| Crystal | Space group | System | Functional | Remark | Highest-frequency Γ mode without LO–TO splitting [1/cm] | lab value |
|---|---|---|---|---|---|---|
| ordered PbZr0.5Ti0.5O3 | Pmm2, No. 25 | - | rVV10+U | without LO-TO splitting | 690 | - |
| Dion–Jacobson layered perovskite CsCa2Nb3O10 | P4/mmm, No. 123 | - | MACE-MPA-0 (machine-learned potential) | without LO-TO splitting | 879 | - |
| Cu6PtGa | P4/mmm, No. 123 | - | PET-OMat-S (machine-learned potential) | without LO-TO splitting | 225 | - |
| AlB3P4 | Pmm2 | at 1.5 GPa | GFN1-xTB (tight binding) | without LO-TO splitting | 984 | - |
| TaS2 | - | 2D sheet | PBEsol | without LO-TO splitting | 378 | - |
| IrCo2Ni | P-6m2, No. 187 | - | PET-OMat-S (machine-learned potential) | without LO-TO splitting | 275 | - |
| La3Tl | Pm-3m, No. 221 | - | PET-OMat-S (machine-learned potential) | without LO-TO splitting | 93 | - |
| 2H-WSe2 | - | +2% uniaxial deformation along [11-20] | CHGNet 0.3.0+D3(BJ) (machine-learned potential) | without LO-TO splitting | 284 | unstrained WSe2 (P63/mmc): highest zone-centre phonon = 310 cm⁻¹ (resonant Raman scattering) |